Calculated properties

Q: What does TASK give for double perovskite Ba2O6ScTa (Fm-3m)?
A: The calculated Eg is 4.22 eV.
As measured, it has a band gap of 4.66 eV (powder, diffuse reflectance).

Task: estimate the HISS result for CaPdAl6 intermetallic (P4/mmm) (-2.4% biaxial strain in the (001) plane, other dimensions held).
Answer: calculated Eg 0.00 eV

Task: estimate the r2SCAN result for Pt5Cu4 intermetallic (I4/mmm).
Answer: calculated Eg 0.00 eV

Q: What does mBEEF give for Ca2IN (P6_3/mmc) (+1% biaxial strain in the (10-10) plane)?
A: The calculated Eg is 2.86 eV.

Q: What does HISS give for LaCuOTe (P4/nmm)?
A: The calculated Eg is 2.67 eV.
As measured, it has a band gap of 2.4 eV (indirect).

Task: estimate the HISS result for ordered In0.25Ga0.75As (Pmm2) (+0.5% biaxial strain in the (010) plane).
Answer: calculated Eg 1.39 eV
Measurements on In0.25Ga0.75As (alloy, F-43m) find a band gap of 1.18 eV (film, strained on GaAs, optical measurement).

Q: What does HSE06 give for the yttrium cobalt aluminum silicide Y3CoAl3Si2 (P-62m)?
A: The calculated Eg is 0.00 eV.

Task: estimate the HSE06 result for ZrPd2Al intermetallic (Fm-3m) (on the lattice of ZrPd2In).
Answer: calculated Eg 0.00 eV
In the lab, unstrained ZrPd2Al (Heusler, Fm-3m) shows a band gap of 0 eV (a metal, no gap).

Task: estimate the DSH result for the strontium beryllium phosphide SrBe2P2 (P-3m1).
Answer: calculated Eg 1.35 eV

Task: estimate the HSE06 result for ordered CsLi2As0.5Sb0.5 (Pmm2).
Answer: calculated Eg 1.39 eV

Q: What does PBEsol+D3(BJ) give for ordered Mg0.5Zn0.5O (P4/mmm) (+0.5% uniaxial strain along [110])?
A: The calculated Eg is 1.77 eV.
In the lab, Mg0.5Zn0.5O (alloy) shows a band gap of 4.5 eV (film, metastable solid solution).

Task: estimate the HSE06 result for CHgN2 (P2_1/c) (+2.4% uniaxial strain along [001], other dimensions held).
Answer: calculated Eg 3.24 eV

Q: What does revPBE0 give for GeSiC2 (P-6m2)?
A: The calculated Eg is 2.94 eV.

Task: estimate the DSH result for the rubidium lithium yttrium iodide Rb2LiYI6 (Fm-3m) (on the lattice of Cs2LiYI6).
Answer: calculated Eg 5.40 eV

Q: What does PBEsol+D3(BJ) give for In3GaAs4 (Pmm2)?
A: The calculated Eg is 0.00 eV.
As measured, In3GaAs4 (alloy, F-43m) has a band gap of 0.57 eV (13 K, photoluminescence).

Q: What does r2SCAN give for palmierite-type Ba3Nb2O8 (-1.6% biaxial strain in the (0001) plane)?
A: The calculated Eg is 5.33 eV.